Calculated properties

## rhombohedral NiPtTe2 (space group No. 160), (0001)-plane biaxial strain: +0.8%
PET-OMAD-S (machine-learned potential) results
V/N: 21 Å³ per atom

## Al3N2Sb (space group P3m1)
vdW-DF-cx results
mean density of states in a window of roughly ±0.2 eV centred on EF: 0.203 states/eV per atom

## orthorhombic bismuth niobate (BiNbO4) (space group No. 65)
HSEsol results
calculated direct gap Eg,dir: 2.197 eV
experimental value: BiNbO4 (P-1): band gap = 3.36 eV (powder, diffuse reflectance)

## monoclinic PdPt3GeSi3 (space group No. 6), (010)-plane biaxial strain: +1.5%
DFT (PBE) results
V/N: 16 Å³ per atom